Formula & Space group & Method & Result & experiment \\
\hline
Fe3O4 & C2/m & r2SCAN+U & theoretical E_g^dir 1.31 eV & - \\
Li4Pt5O12 & C2/c & r²SCAN & r2SCAN electronic dielectric constant 5.37 & - \\
Sr2MgP2 & Cmc21 & LAK & magnetic moment 0.00 μ_B/atom & - \\
L12 Co3Pd & - & r²SCAN & highest magnetic moment on any atom 2.08 μ_B; magnetization 1.48 T; magnitude of the spin polarization at the Fermi level 62 %; ferromagnetic stabilization energy relative to the lowest competing magnetic order 175 meV per magnetic atom & - \\
LaCo9Si4 & I4/mcm, No. 140 & r²SCAN & volume per atom 12.4 A^3/atom & - \\
TlAsS2 & P21/c & r²SCAN & heat of formation -0.33 eV atom⁻¹ & - \\
Pt6Cu2B & Fm-3m, No. 225 & GGA-PBE & volume per atom 14.4 A^3/atom & - \\
CoF2 & P-31m & r2SCAN+U & volume per atom 11.4 A^3/atom & CoF2 (P42/mnm): volume 11.68 Å³/atom (diffraction) \\